YScInN3 (I4mm) by PBE => calculated band gap E_g 0.68 eV
LuAlN2 (P4/mmm), on the lattice of ScAlN2 by PW91 => calculated band gap E_g 0.00 eV
cubic CsPbBr3, +1% biaxial strain in the (111) plane by HSE06 => calculated band gap E_g 2.31 eV
WMoS2Se2 (P3m1) by HSE06@PBE => calculated band gap E_g 1.13 eV [expt.: WMoS2Se2 (alloy, P63/mmc): optical gap 1.74 eV (nanostructure, UV-Vis absorbance)]
tausonite (SrTiO3), -1.5% biaxial strain in the (111) plane by GW (G0W0 from PBEsol) => calculated band gap E_g 3.40 eV [expt.: unstrained SrTiO3 (cubic perovskite, Pm-3m): band gap 3.1 eV]
cinnabar-type HgSe (P3121) by HSE06 => calculated band gap E_g 1.03 eV [expt.: HgSe (F-43m): band gap 0.0 eV (zero-gap material)]
diamond cubic Si by GW (G0W0 from PBE) => calculated band gap E_g 1.09 eV [expt.: band gap 1.1 eV (bulk)]
ordered Mg0.5Zn0.5O (Cm), -1.2% uniaxial strain along [010] by r²SCAN => calculated band gap E_g 2.34 eV [expt.: Mg0.5Zn0.5O (alloy): band gap 4.5 eV (film, metastable solid solution)]